First-principles data

PBE+D3(BJ) run on monoclinic BiSb3Se2Te4 in Cm, substitutional lead impurity at the antimony site (PbSb) (site 3 of 3), substituted fraction x = 1/9 (remark: doubtful) finished: total spin magnetic moment of the cell = 0.269 μB, largest atomic spin magnetic moment = 0.018 μB
DFT (PBE) run on wurtzite AlN in P6_3mc, (11-20) facet, 6.3 Å slab finished: ionization energy = 5.82 eV; vs lab value: AlN (P63mc): ionisation energy 9.5 eV (air-exposed epitaxial film, unchanged after sputter and anneal, synchrotron ARUPS)
PBE+D3(BJ) run on monoclinic TiSnS2Se2 in P2/m, substitutional antimony impurity at the tin site (SbSn), substituted fraction x = 1/4 finished: lattice parameter a = 5.761 Å, length of lattice vector b = 3.575 Å, unit-cell parameter c = 6.405 Å, average distance from the dopant site to its 6 nearest neighbors = 2.653 Å, change in average atomic volume = 0.153 %
DFT (PBE) run on cubic S in Pm-3m, (001) facet, 15.2 Å slab (remark: doubtful: the cells may differ in a second way, such as a distortion that only some of them made, so their differences needn't come from the stated change) finished: E_vac − E_F = 5.51 eV; vs lab value: S (Fddd): work function 5.4 eV
DFT (PBEsol) run on rhombohedral Zr3N2 in R-3c, (0001) facet, 7.8 Å slab finished: E_vac − E_F = 4.43 eV
PBE+D4 run on cubic Ag2O in Pn-3m, (111) surface, 5.4 Å film finished: CBM depth below vacuum = 4.67 eV
DFT (PBEsol) run on tetragonal ordered Mg0.5Zn0.5Ag3 in P4/mmm finished: density of states N(E) averaged over approximately E_F ± 0.4 eV = 0.286 states/eV per atom
DFT (PBE) run on ZrTiH2 in Pmmm, neutral Ti interstitial, 32-atom cell, from the pure elements finished: formation energy E_f = 2.50 eV
DFT (r2SCAN) run on rock-salt MgS finished: volume per atom = 17.5 Å³ per atom; vs lab value: volume 17.61 Å³/atom (diffraction)
DFT (PBE) run on Pb2TeS in P4/mmm finished: volume per atom = 32.0 Å³ per atom
DFT (LDA) run on trigonal ordered MoS1.5Te0.5 in P3m1, neutral molybdenum vacancy (VMo) (next to 3 S and 3 Te), simulation box of 24 atoms (remark: doubtful: the moment doesn't fit the electron count, so bands are partly filled on this k-mesh) finished: total spin magnetic moment of the cell = 0.632 μB, largest atomic spin magnetic moment = 0.080 μB
DFT (PBEsol) run on trigonal In2AlP2Sb in P3m1, substitutional selenium impurity at the phosphorus site (SeP) (next to 1 Al and 3 In), substituted fraction x = 1/8 finished: lattice parameter a = 4.231 Å, unit-cell parameter c = 10.40 Å, average distance from the dopant site to its 4 nearest neighbors = 2.672 Å, change in average atomic volume = 1.823 %
DFT (LDA) run on 2H-WSSe, isolated sheet, 1 monolayer finished: cleaving energy = 0.23 J m⁻²
DFT (PBE) run on rock-salt ZrC in Fm-3m, (001) facet, 9.3 Å slab finished: E_vac − E_F = 3.92 eV; vs lab value: ZrC (Fm-3m): work function 3.5 eV
DFT (PBEsol) run on BiSbS2Te, isolated sheet finished: ionization energy = 6.01 eV
PBE+D3(BJ) run on monoclinic TiMo2VTe8 in Pm, isolated sheet, 1 monolayer finished: cleaving energy = 0.74 J m⁻²